First-principles data

- LaNb3O9 (lanthanum niobium oxide) (C2/m, no. 12): HSE06 volume 14.0 Å³ per atom
- AgZn3InS5 (silver zinc indium sulfide) (P21, no. 4), (10-2) face: r2SCAN ionization energy 6.07 eV
- ordered Ga1.5Al0.5O3(12-32) slab (R-3, no. 148): r2SCAN+rVV10 semilocal electron affinity 3.48 eV, semilocal ionisation energy 7.24 eV
- ordered Ba0.875Ca0.125Ga4O7 (C2, no. 5): r2SCAN magnetic moment 0.00 μB per atom
- GdB2O4(OH) (P21/c, no. 14), (100) face: r2SCAN ionization energy 6.78 eV
- Ag2BeSnS4 (silver beryllium tin sulfide) (I-4, no. 82): r2SCAN volume 21.2 Å³ per atom
- La4MgSi3O13 (P63, no. 173): r2SCAN magnetic moment 0.00 μB per atom
- Bi8Se9 (bismuth selenide) (R-3m, no. 166): r2SCAN+D4 volume 30.1 Å³ per atom
- epsilon-Ag2V4O11 (C2/m, no. 12): r2SCAN+rVV10 magnetic moment 0.00 μB per atom
- Ba4Nb2O9 (barium niobium oxide) (P321, no. 150), (01-11) face: r2SCAN (remark: from the mean of two faces 0.5 eV apart) semilocal ionisation energy 5.20 eV, semilocal electron affinity 0.99 eV
- Ba2MnTiO6 (barium manganese titanium oxide) (R-3m, no. 166): r2SCAN bulk modulus 143 GPa
- chalcopyrite In0.5Ga0.5Sb: r2SCAN formation energy -0.23 eV per atom
- Sc2SiSe4 (Fd-3m, no. 227): HSE06 calculated band gap 0.51 eV
- LaRhGe2 (Cmcm): r2SCAN density 7.76 g/cm³, energy above competing phases -13 meV/atom, cohesive energy 5.21 eV/atom, states at Fermi level 0.44 per eV per atom
- Y2GaTe (Cmcm), neutral Te vacancy: r2SCAN+rVV10 change of the net moment by a vacancy 1.76 μB
- AgPtAsS2(010) slab (Cmc21, no. 36): r2SCAN+rVV10 ionization energy 4.40 eV
- BaAu5 intermetallic (P6/mmm, no. 191): revTPSS volume 21.5 Å³ per atom; vs expt.: volume = 21.23 Å³/atom (diffraction)
- Gd2SiI2 (P-3m1, no. 164): r2SCAN largest atomic moment 7.06 μB, magnetisation 0.00 T, lead of parallel spins over the best other order -14 meV per magnetic atom
- CaGa2Sb2O7 (R32, no. 155): a search for surface states (r2SCAN) calculated reach of empty surface states into the gap 0.00 eV, calculated reach of filled surface states into the gap 0.00 eV, calculated part of the gap that surface states fill 0.00 eV
- Ca4AgIn12 intermetallic (Im-3m, no. 229): r2SCAN density 6.25 g/cm³, energy above competing phases 48 meV/atom, cohesive energy 2.73 eV/atom, states at Fermi level 0.44 per eV per atom
- Zr4Fe2N (Fd-3m): r2SCAN largest atomic moment 2.45 μB, magnetisation 0.00 T, size of the spin polarisation at Fermi level 0.00 %, lead of parallel spins over the best other order -38 meV per magnetic atom
- SrMg24Zn7S32 (strontium magnesium zinc sulfide) (P-43m, no. 215): r2SCANh calculated band gap with spin-orbit coupling 4.17 eV, density 2.51 g/cm³, energy above competing phases 53 meV/atom
- Rh2HfAl intermetallic (I4/mmm, no. 139): r2SCAN magnetic moment 0.00 μB per atom
- ZnHfN2 (zinc hafnium nitride) (P3m1, no. 156), As_i center: the study of a defect (r2SCAN, against HSE06's band edges) defect's formation energy in mid-gap, under the growth that favours it 5.52 eV, interstitial's formation energy in mid-gap, from its element 4.97 eV